First-principles data

Within DFT-PBE, B8N7P (Cm) (-1.6% uniaxial strain along [100]) is found to have an elastic strain energy of 4.331 meV/atom and a uniaxial stress (tension positive) of -12.90 GPa. Within DFT-PBE, anatase-type ZrO2 (I41/amd) is found to have a calculated bandgap of 3.89 eV. When ZrO2 (phase not stated) is measured, the band gap is 5.8 eV (indirect). Within PBE+D3(BJ), rhombohedral AgSbBr4 (#166) is found to have an average volume per atom of 27.9 Å3/atom. Within PET-OMat-S (machine-learned potential), orthorhombic MoTaTi2Si4 (#25) is found to have an E_form of -0.38 eV/atom. Within DFT-r2SCAN, MgZn3S4 (Pmm2) (+3% biaxial strain in the (001) plane) is found to have a calculated minimum direct band gap of 2.554 eV. As measured, Zn0.75Mg0.25S (alloy, P63mc) has a band gap of 3.95 eV (film, 300 K, optical transmission). cubic Li2Se (#225) was studied in AM05, where its calculated bandgap equals 2.88 eV. Within rev-vdW-DF2, tetragonal PtCoGeSi (#99) is found to have a DOS near EF (about ±0.2 eV) of 0.656 states/eV per atom and a mean Fermi speed of 2.969 10⁵ m/s. Within DFT-r2SCAN, ZrGeSi2O8 (Cmm2) (remark: doubtful: it includes the strain energy of another functional's geometry) is found to have an E_form of -2.71 eV/atom. Hf2Au3Al3 (Amm2) was studied in SevenNet-0 (machine-learned potential) (remark: without LO-TO splitting), where its highest Γ-point phonon frequency equals 281 cm-1. Within PBE+D3, tetragonal ordered BaHg0.5Zn0.5O2 (#123) (-2% biaxial strain parallel to (001)) is found to have an elastic strain energy of 7.141 meV/atom and a mean in-plane stress (negative in compression) of -3.275 GPa. Within DFT-r2SCAN, an atomically thin sheet of CrSBr (in-plane uniaxial ε = +2.4%, ⊥ shortest lattice translation, other dimensions kept constant) is found to have an electron affinity of 5.72 eV. hcp Re was studied in DFT-PBE, where its average volume per atom equals 14.9 Å3/atom. As measured, it has a volume of 14.71 Å³/atom (diffraction).